Calculated properties

Formula, Space group, Case, Method, Remark, Result, experiment
MoNi4, I4/m, -1.5% biaxial strain in the (001) plane, HSE, without LO-TO splitting, maximum zone-center phonon frequency (no LO-TO splitting) 271 cm^-1, -
In₂GaBSb₂P₂, "Pmm2, no. 25", -, GGA-PBEsol, -, density of electronic states g(E) within roughly 0.2 eV on either side of the Fermi level 0.151 states/eV per atom, -
hexagonal HfB₂, -, uniaxial strain ε = +1% along [11̄00], GGA-PBEsol, -, V/N 9.8 A^3/atom, unstrained HfB2 (P6/mmm): volume = 9.90 Å³/atom (diffraction)
Ga₂AlAsSb₂, "I4̄m2, no. 119", uniaxial strain ε = -1% along [110], GGA-PBEsol, without LO-TO splitting, maximum zone-center phonon frequency (no LO-TO splitting) 272 cm^-1, -
AlPSSe3, P1, -, GGA-PBEsol, -, static dielectric constant ε0 9.5, -
ZrIr₂SSe₅, "Cm, no. 8", at 4.5 GPa, r²SCAN+rVV10, without LO-TO splitting, maximum zone-center phonon frequency (no LO-TO splitting) 350 cm^-1, -
Y3Co2Ga, P4/mmm, -2.25% biaxial strain in the (001) plane, GGA-PBEsol, -, frequency of the lowest Γ-point optical mode (negative values denote imaginary frequencies) 69.73 cm^-1, -
Cr₂Mn₃Al, "P4/mmm, no. 123", at 20 GPa, GGA-PBEsol, -, V/N 10.4 A^3/atom, -
Pd₃PtAg₂S₆, "P3̄m1, no. 164", at 16 GPa, PET-OMat-S (machine-learned potential), -, V/N 15.9 A^3/atom, -
CdZn₃Se₃Te, "P3m1, no. 156", "uniaxial [112̄0] strain of +1.5%, laterally clamped", r²SCAN, -, frequency of the lowest Γ-point optical mode (negative values denote imaginary frequencies) 28.41 cm^-1, -
BaLaIn₂, "P4/mmm, no. 123", -, HSE, -, calculated Eg 0.00 eV, -
La4Zn4AsP3, Imm2, -, r²SCAN, -, formation energy -1.00 eV per atom, -
ScSbSe, "P4/nmm, no. 129", uniaxial strain ε = +4.5% along [001], DFT-LDA, doubtful, energy difference ΔE with respect to the unstrained lattice 15.27 meV per atom, -
antiperovskite La₃InN, "Pm3̄m, no. 221", -, HISS, -, V/N 27.1 A^3/atom, volume = 26.96 Å³/atom (diffraction)
33R-SiC, -, "(112̄0) plane strained biaxially by +1%, remaining dimensions unchanged", r²SCAN, without LO-TO splitting, maximum zone-center phonon frequency (no LO-TO splitting) 943 cm^-1, "unstrained SiC (3-layer polytype, F-43m): highest zone-centre phonon = 795 cm⁻¹ (Raman)"
Mg2Zn3Se4Te, R3m, -, SevenNet-0 (machine-learned potential), -, V/N 26.2 A^3/atom, -